DFT results

Neutral antisite aluminum on the scandium sublattice in ScAlCS in Pmm2, #25 (supercell size: 32 atoms) was studied in PBE, where its calculated widest DOS gap near the Fermi level E_F equals 0.698 eV and its calculated energy gap between occupied and unoccupied states equals 0.698 eV. In the lab, Mo0.5W0.5Se2 (monolayer, P63/mmc) shows an optical gap of 1.63 eV (monolayer, 12 K, photoluminescence). Within r2SCAN+D3(BJ), I substituting for Se (next to 2 Mo and 1 W) in WMoSe4 in Pmma (1 in 16) is found to have a calculated widest DOS gap near the Fermi level E_F of 0.667 eV and a calculated energy gap between occupied and unoccupied states of 0.000 eV. Within HSE06, a zinc-on-aluminum substitution in AlVO4 in P63mc, #186 (1-in-6 replacement) is found to have a calculated widest DOS gap near the Fermi level E_F of 4.353 eV, a calculated energy gap between occupied and unoccupied states of 0.075 eV, a cell spin magnetic moment of 1 μ_B and a maximum site-projected spin moment of 0.105 μ_B. In experiments on AlAs (F-43m), the band gap is 2.16 eV (298 K). Within HSE06, WZ AlAs is found to have a calculated widest DOS gap near the Fermi level E_F of 2.402 eV and a calculated energy gap between occupied and unoccupied states of 2.402 eV. Experimentally, undoped KTa0.5Nb0.5O3 (alloy) has a band gap of 3.6 eV. Within r2SCAN+D3(BJ)-ATM, a ruthenium-on-niobium substitution in ordered KTa0.5Nb0.5O3 in P4/mmm, #123 (1-in-4 replacement) (remark: doubtful) is found to have a calculated widest DOS gap near the Fermi level E_F of 0.827 eV. Within LDA, Sb2AsPO10 in C2, #5 is found to have a calculated widest DOS gap near the Fermi level E_F of 1.912 eV and a calculated energy gap between occupied and unoccupied states of 1.912 eV. In the lab, undoped MgSiN2 (wurtzite-type superstructure, orthorhombic, Pna21) shows a band gap of 5.6 eV (powder, X-ray absorption and emission spectroscopy). A sulfur-on-nitrogen substitution (3-fold site) in MgSiN2 in P3m1, #156 (1-in-18 replacement) was studied in r2SCAN0+D4, where its calculated widest DOS gap near the Fermi level E_F equals 2.763 eV and its calculated energy gap between occupied and unoccupied states equals 0.000 eV. Within PBEsol, Cd2PCl in R3m, #160 (remark: doubtful: the k-points may have missed a band edge, or a crossing of bands) is found to have a calculated widest DOS gap near the Fermi level E_F of 0.615 eV. Within HSE06+D3(BJ)-ATM, cubic BSb is found to have a calculated widest DOS gap near the Fermi level E_F of 1.225 eV and a calculated energy gap between occupied and unoccupied states of 1.225 eV. A neutral sodium monovacancy (site 2 of 2) in ordered NaTa0.5Nb0.5O3 in R3, #146 (supercell size: 40 atoms) was studied in HSE06, where its calculated widest DOS gap near the Fermi level E_F equals 3.696 eV, its calculated energy gap between occupied and unoccupied states equals 0.000 eV, its cell spin magnetic moment equals 1 μ_B and its maximum site-projected spin moment equals 0.069 μ_B. Measurements on Hf0.5Ti0.5O2 (orthorhombic, Pbcn) find an optical gap of 3.42 eV (nanostructure, nanocrystalline sputtered film, allowed indirect transition, optical transmission). A neutral hafnium monovacancy in ordered Hf0.5Ti0.5O2 in P21212, #18 (supercell size: 24 atoms) was studied in PBE0 (remark: doubtful), where its calculated widest DOS gap near the Fermi level E_F equals 2.586 eV. Within HSE06@PBE, neutral antisite germanium on the tin sublattice in SnGeSiN4 in Cm, #8 (supercell size: 28 atoms) is found to have a calculated widest DOS gap near the Fermi level E_F of 2.227 eV and a calculated energy gap between occupied and unoccupied states of 2.227 eV. An antimony-on-selenium substitution in a sheet of ordered AlTe0.5Se0.5 (1-in-9 replacement) was studied in PBEsol, where its calculated widest DOS gap near the Fermi level E_F equals 1.198 eV and its calculated energy gap between occupied and unoccupied states equals 0.191 eV. A bismuth-on-selenium substitution (site 1 of 4) in ordered W0.5Mo0.5SeTe in P3m1, #156 (1-in-16 replacement) was studied in HSE06, where its calculated widest DOS gap near the Fermi level E_F equals 0.246 eV and its calculated energy gap between occupied and unoccupied states equals 0.000 eV. As measured, undoped MoTe2 (2H, P63/mmc) has a band gap of 1.0 eV. Within LDA, an antimony-on-tellurium substitution in 2H-MoTe2 in P63/mmc, #194 (1-in-16 replacement) is found to have a calculated widest DOS gap near the Fermi level E_F of 0.498 eV and a calculated energy gap between occupied and unoccupied states of 0.000 eV. A mercury-on-lithium substitution (site 2 of 2) in Li4AgCl5 in R-3m, #166 (1-in-12 replacement) was studied in PBE, where its calculated widest DOS gap near the Fermi level E_F equals 1.882 eV and its calculated energy gap between occupied and unoccupied states equals 0.000 eV.